Computed values

We ran GFN1-xTB (tight binding) on wurtzite indium nitride (+0.75% (0001) biaxial strain) (remark: without LO-TO splitting) and found that its highest zone-center phonon is 427 cm⁻¹. In experiments on InN (F-43m), the highest zone-centre phonon is 457 cm⁻¹ (film, Raman scattering).
We ran SevenNet-0 (machine-learned potential) on sodium lanthanum titanate (NaLaTi₂O₆) (space group #123) (remark: without LO-TO splitting) and found that its highest zone-center phonon is 724 cm⁻¹.
We ran DFT (PBEsol) on rock-salt niobium carbide (remark: without LO-TO splitting) and found that its highest zone-center phonon is 545 cm⁻¹. Experimentally, it has a zone-centre TO phonon of 17 THz (zone-centre optical mode, TO and LO not distinguished).
When barium titanate (BaTiO₃) (space group #38) is calculated with DFT (PBE) (remark: without LO-TO splitting), the highest zone-center phonon is 542 cm⁻¹. Measurements on it find a highest zone-centre phonon of 532 cm⁻¹ (Raman scattering).
When tellurium-I ([0001] axis strained uniaxially by +2.4%) is calculated with PET-MAD-S 1.6 (machine-learned potential) (remark: without LO-TO splitting), the highest zone-center phonon is 135 cm⁻¹. As measured, unstrained Te (hexagonal (trigonal) tellurium, P3121) has a highest zone-centre phonon of 141.1 cm⁻¹ (Raman).
We ran DFT (PBEsol) on cubic perovskite strontium titanate ([110] axis strained uniaxially by +1.2%) (remark: without LO-TO splitting) and found that its highest zone-center phonon is 534 cm⁻¹. When unstrained SrTiO3 (cubic perovskite, Pm-3m) is measured, the highest zone-centre phonon is 544 cm⁻¹ (single crystal, 300 K, infrared ellipsometry).
When ordered Cd₀.₅Hg₀.₅S (space group #115) is calculated with DFT (PBE) (remark: without LO-TO splitting), the highest zone-center phonon is 271 cm⁻¹.
We ran PET-OMat-S (machine-learned potential) on Cu₅Ir₃ (space group #35) (remark: without LO-TO splitting) and found that its highest zone-center phonon is 231 cm⁻¹.
When ordered Zr₀.₅Hf₀.₅S₂ (space group #115) is calculated with DFT (PBE) (remark: without LO-TO splitting), the highest zone-center phonon is 368 cm⁻¹.
We ran rev-vdW-DF2 on C₂NbZr (space group #123) (remark: without LO-TO splitting) and found that its highest zone-center phonon is 622 cm⁻¹.
When rock-salt potassium chloride (space group #225) (pressurized to 2 GPa) is calculated with MACE-MPA-0 (machine-learned potential) (remark: without LO-TO splitting), the highest zone-center phonon is 156 cm⁻¹. Experiment gives KCl (Fm-3m) at ambient pressure a highest zone-centre phonon of 145.4 cm⁻¹.
We ran DFT (PBE) on rock-salt calcium selenide (remark: without LO-TO splitting) and found that its highest zone-center phonon is 170 cm⁻¹. Experimentally, CaSe (Fm-3m) has a highest zone-centre phonon of 168 cm⁻¹ (single crystal, infrared reflection).